DFT results

Task: estimate the DFT (LDA) result for AlMnV (space group I4mm) (remark: without LO-TO splitting).
Answer: highest optical phonon frequency at Γ 426 1/cm

Task: estimate the evGW0@PBEsol result for VTlCs₂Se₄ (space group I4̄2m).
Answer: computed band gap 3.53 eV

Q: What does AM05 give for CrNb₃C₄ (space group Pm3̄m) (ε_biax = +2% in the (001) plane)?
A: The magnetic moment per atom is 0.26 μB/atom.

Task: estimate the DFT (r2SCAN) result for CaSr₂O₂ClBr (space group I4mm).
Answer: lowest zone-centre optic mode frequency (negative when imaginary) 55.22 1/cm, mean high-frequency relative permittivity 3.360, isotropically averaged refractive index n(λ → ∞) 1.833 and signed birefringence (nε − nω) 0.008

Q: What does vdW-DF3-opt2 give for HgPb2I4 (space group C2/m)?
A: The formation energy from the elements is -0.75 eV/atom.

Q: What does hybrid DFT (HSE06) give for BeZnCd4Te6 (space group Cm)?
A: The lowest zone-centre optic mode frequency (negative when imaginary) is 35.50 1/cm.

Q: What does DFT (r2SCAN) give for Y₆Ge₃Se₂S (space group C2/m) (ε_biax = -0.75% in the (001) plane) (remark: without LO-TO splitting)?
A: The highest optical phonon frequency at Γ is 224 1/cm.

Task: estimate the rMS-RPBEl result for SrMg5P4 (space group P-3m1).
Answer: electron band mass 0.49 m₀

Task: estimate the PET-OMat-S (machine-learned potential) result for Cu₂AgPd₃ (space group P3̄m1).
Answer: V/N 14.6 A^3/atom

Task: estimate the DFT (PBEsol) result for hexagonal Ga2S3 (space group P61) (remark: without LO-TO splitting).
Answer: highest optical phonon frequency at Γ 394 1/cm
Experiment gives Ga2S3 (Cc) a highest zone-centre phonon of 411 cm⁻¹ (powder, infrared spectroscopy).

Q: What does hybrid DFT (HSE06) give for BaSnF6 (space group R-3m) (+1% uniaxial strain along [11-20])?
A: The computed band gap is 7.60 eV.

Q: What does PET-OMat-S (machine-learned potential) give for PbGeSi (space group C2/m) (remark: metallic, and in good metals electrons carry most of the heat; the lattice part leaves out scattering by electrons, so may be too high)?
A: The lowest zone-centre optic mode frequency (negative when imaginary) is 21.83 1/cm, the average κL at 300 K is 5.551 W/m·K and the directionally averaged lattice thermal conductivity at 300 K without isotope scattering is 5.642 W/m·K.

Task: estimate the SCAN+rVV10 result for Ca₃BBiO₃ (space group P6₃/mmc) (remark: doubtful).
Answer: electron band mass 0.21 m₀

Q: What does PET-OMat-S (machine-learned potential) give for Au₂CaSiSTe₃ (space group Cm)?
A: The Voigt–Reuss–Hill shear modulus is 9.91 GPa, the VRH-averaged elastic modulus E is 27.24 GPa, the Hill-averaged Poisson ratio is 0.375, the polycrystalline longitudinal sound velocity is 2.821 km s⁻¹, the polycrystalline shear wave velocity is 1.263 km s⁻¹ and the ΘD (elastic) is 137.6 K.

Task: estimate the TASK result for BiYO₃ (space group R3̄) (pressure: 2 GPa).
Answer: computed direct band gap 4.018 eV
In experiments on BiYO3 (defective fluorite-type cubic, Fm-3m), the smallest direct gap is 3.6 eV (film, spectroscopic ellipsometry and optical transmission).

Q: What does DFT (r2SCAN) give for ordered Sr₀.₅Ca₁.₅GeO₄ (space group Pm) (lattice parameters set to SrCa₃Sn₂O₈ values)?
A: The lowest zone-centre optic mode frequency (negative when imaginary) is -194.2 1/cm.